Computed values

| Compound | Symmetry | System | Functional | Cell volume per atom [Å^3/atom] | experiment |
|---|---|---|---|---|---|
| tetragonal magnesium thioindate (MgIn2S4) | P-42m, tetragonal | - | BLYP | 27.5 | MgIn2S4 (Fd-3m): volume 21.80 Å³/atom (diffraction) |
| B1 baria | - | (001) plane strained biaxially by -0.5% | LDA | 20.2 | - |
| monoclinic Mg2ZnS3 | Cc, monoclinic | - | HSE06 | 21.8 | - |
| stannite Cu2HgGeS4 | I-42m, tetragonal | - | MACE-MPA-0 (machine-learned potential) | 20.5 | volume 19.84 Å³/atom (diffraction) |
| rhombohedral Ba4CaS5 | R-3m, rhombohedral | - | HSE06 | 30.8 | - |
| tetragonal Cr4Ru | I4/m, tetragonal | (001) plane strained biaxially by +2% | PET-OMAD-S (machine-learned potential) | 11.9 | - |
| orthorhombic Li2MgBr2Cl2 | Cmmm, orthorhombic | - | TM | 20.6 | - |
| MgNbIrZn | F-43m | - | r2SCAN+rVV10 | 15.6 | - |
| anatase-type tin(IV) oxide | - | - | PBE0 | 13.5 | SnO2 (P42/mnm): volume 11.97 Å³/atom (diffraction) |
| monoclinic Ca4TaNbAs6 | C2, monoclinic | - | r²SCAN | 28.1 | - |
| monoclinic AuGeAs2 | C2/m, monoclinic | at 10 GPa | AM05 | 17.7 | - |
| orthorhombic La2Ti4CoIr3 | Amm2, orthorhombic | - | PET-OMat-S (machine-learned potential) | 19.7 | - |